Computed values

* orthorhombic V$_{2}$O$_{5}$ (divanadium pentoxide) (Pmm2), lattice parameters set to Ta$_{2}$O$_{5}$ values: DFT-PBE DOS near E$_{F}$ (about ±0.4 eV) 0.223 states/eV per atom
* monoclinic NiTi$_{7}$Si$_{8}$ (Pm): BLYP DOS near E$_{F}$ (about ±0.4 eV) 0.586 states/eV per atom
* hexagonal CdSe (cadmium(II) selenide) (P6$_{3}$/mmc): PBE+D3(BJ) (remark: doubtful) DOS near E$_{F}$ (about ±0.4 eV) 0.047 states/eV per atom
* MnAl4 (Im-3m), on the lattice of MnGa4: DFT-PBEsol DOS near E$_{F}$ (about ±0.4 eV) 0.473 states/eV per atom, max. atomic spin moment m$_{s}$ 0.778 Bohr magnetons
* orthorhombic HfSi$_{5}$C$_{4}$Ge$_{2}$ (Pmm2): DFT-PBE DOS near E$_{F}$ (about ±0.4 eV) 0.183 states/eV per atom
* antiperovskite InCo$_{3}$N, ferromagnetic: DFT (LDA) DOS near E$_{F}$ (about ±0.4 eV) 0.918 states/eV per atom, spin polarization near E$_{F}$ -29.64 %, max. atomic spin moment m$_{s}$ 0.758 Bohr magnetons
* tetragonal NbCrS$_{2}$O$_{10}$ (P4): DFT-PBEsol (remark: doubtful) DOS near E$_{F}$ (about ±0.4 eV) 0.269 states/eV per atom, spin polarization near E$_{F}$ 48.05 %
* rhombohedral Tc$_{2}$Sr$_{3}$O$_{8}$ (R$\bar{3}$m), lattice parameters set to Sr$_{3}$Mn$_{2}$O$_{8}$ values: DFT-r2SCAN DOS near E$_{F}$ (about ±0.4 eV) 0.727 states/eV per atom
* Ruddlesden–Popper SRO327 (I4/mmm): DFT-PBE DOS near E$_{F}$ (about ±0.4 eV) 0.418 states/eV per atom, spin polarization near E$_{F}$ -22.17 %, max. atomic spin moment m$_{s}$ 0.971 Bohr magnetons
* hexagonal PtW$_{2}$TaSe$_{8}$ (P$\bar{6}$m2): PBE+D3(BJ) DOS near E$_{F}$ (about ±0.4 eV) 0.405 states/eV per atom
* YSc4AlN6 (P4mm), -1% biaxial strain in the (001) plane: vdW-DF-C09 (remark: doubtful: the average over energy may be far from the value at the Fermi level itself, and can even change the other way) DOS near E$_{F}$ (about ±0.4 eV) 0.035 states/eV per atom
* W2GeSi3 (Imma), at 6 GPa: SCAN DOS near E$_{F}$ (about ±0.4 eV) 0.126 states/eV per atom
* orthorhombic Nb$_{3}$CN$_{2}$ (Pmmm): DFT-PBE DOS near E$_{F}$ (about ±0.4 eV) 0.463 states/eV per atom, relative energy vs. Pmmn ordering 3.276 meV per atom
* Hf2TaNbN4 (P3m1), P3m1 order with 10% unlike pairs: TPSS DOS near E$_{F}$ (about ±0.4 eV) 0.298 states/eV per atom
* orthorhombic NbZrTi$_{2}$Ge$_{2}$Si$_{6}$ (C222), (010) in-plane biaxial strain of -1.6%: PW91 DOS near E$_{F}$ (about ±0.4 eV) 0.302 states/eV per atom
* hexagonal MnB$_{2}$ (manganese diboride) (P6/mmm), (0001) in-plane biaxial strain of -0.8%: DFT-r2SCAN DOS near E$_{F}$ (about ±0.4 eV) 0.144 states/eV per atom, max. atomic spin moment m$_{s}$ 2.790 Bohr magnetons; vs expt.: unstrained MnB2 (P6/mmm): ordered moment = 2.6 μB (for Mn, 77 K)
* monoclinic NbTaN$_{2}$ (Cm), -1.2% uniaxial strain parallel to [001]: revTPSS DOS near E$_{F}$ (about ±0.4 eV) 0.126 states/eV per atom
* fct FePt: DFT-r2SCAN (remark: not the ground state) DOS near E$_{F}$ (about ±0.4 eV) 0.619 states/eV per atom, max. atomic spin moment m$_{s}$ 3.265 Bohr magnetons; vs expt.: ordered moment = 2.8 μB (for Fe, by neutron diffraction, on a bulk sample)
* Co (Fm-3m), spins alternating (001) planes: DFT-PBE DOS near E$_{F}$ (about ±0.4 eV) 2.166 states/eV per atom, max. atomic spin moment m$_{s}$ 1.387 Bohr magnetons; vs expt.: Co (cubic close-packed (fcc), nanocrystalline, Fm-3m): ordered moment = 1.8 μB (film, 21.6 nm, for Co, 300 K, SQUID magnetometry)
* Mg10AlAs (Amm2), -2.4% uniaxial strain along [010]: RPBE DOS near E$_{F}$ (about ±0.4 eV) 0.391 states/eV per atom
* cubic SnTe$_{2}$ (tin ditelluride) (Fd$\bar{3}$m): DFT-PBEsol DOS near E$_{F}$ (about ±0.4 eV) 0.651 states/eV per atom
* rubidium-intercalated graphite (RbC$_{8}$): revPBE+D3(BJ) (remark: doubtful) DOS near E$_{F}$ (about ±0.4 eV) 0.184 states/eV per atom
* monoclinic Ni$_{3}$Pt$_{3}$GeSi$_{5}$ (Pm): DFT-PBEsol (remark: doubtful) DOS near E$_{F}$ (about ±0.4 eV) 0.265 states/eV per atom
* Fe2PtNi (P4mm), +3% uniaxial strain along [001], other dimensions held: DFT-PBEsol DOS near E$_{F}$ (about ±0.4 eV) 0.814 states/eV per atom, spin polarization near E$_{F}$ -45.27 %, max. atomic spin moment m$_{s}$ 2.794 Bohr magnetons, axial stress under uniaxial loading (tensile positive) 8.734 GPa
* orthorhombic Al$_{4}$TaTi (Imma): DFT (LDA) DOS near E$_{F}$ (about ±0.4 eV) 0.485 states/eV per atom
* rhombohedral Zr$_{3}$Hf$_{4}$N$_{7}$ (R$\bar{3}$m), sheared by +4.5% between the [0001] and [1$\bar{1}$00] axes: DFT-PBEsol DOS near E$_{F}$ (about ±0.4 eV) 0.302 states/eV per atom, strain energy 15.04 meV per atom, shear stress σ$_{s}$ 9.203 GPa
* LiV2O4 (Fd-3m), +1.5% biaxial strain in the (001) plane, other dimensions held: DFT-r2SCAN DOS near E$_{F}$ (about ±0.4 eV) 0.359 states/eV per atom, spin polarization near E$_{F}$ 95.82 %, max. atomic spin moment m$_{s}$ 1.436 Bohr magnetons, strain energy 3.765 meV per atom, avg. in-plane stress (+ = tension) 4.654 GPa
* hexagonal Mo$_{2}$VN$_{3}$ (P$\bar{6}$m2): revPBE DOS near E$_{F}$ (about ±0.4 eV) 0.491 states/eV per atom
* monoclinic Al$_{5}$Co$_{4}$NbTi$_{2}$ (Pm), -2.25% biaxial strain in (100), no Poisson relaxation: rVV10 DOS near E$_{F}$ (about ±0.4 eV) 0.754 states/eV per atom
* trigonal Co$_{5}$Ru$_{2}$Ge$_{2}$Si$_{2}$ (P3m1): WC DOS near E$_{F}$ (about ±0.4 eV) 1.018 states/eV per atom, spin polarization near E$_{F}$ -18.78 %, max. atomic spin moment m$_{s}$ 1.290 Bohr magnetons
* NbW3Se8 (P-6m2), +3% biaxial strain in the (0001) plane: GFN1-xTB (tight binding) DOS near E$_{F}$ (about ±0.4 eV) 0.289 states/eV per atom, strain energy 17.84 meV per atom, avg. in-plane stress (+ = tension) 4.873 GPa
* orthorhombic Al$_{11}$NiTa$_{4}$ (C222), (001) in-plane biaxial strain of -1%: DFT (LDA) DOS near E$_{F}$ (about ±0.4 eV) 0.377 states/eV per atom, strain energy 3.621 meV per atom, avg. in-plane stress (+ = tension) -3.865 GPa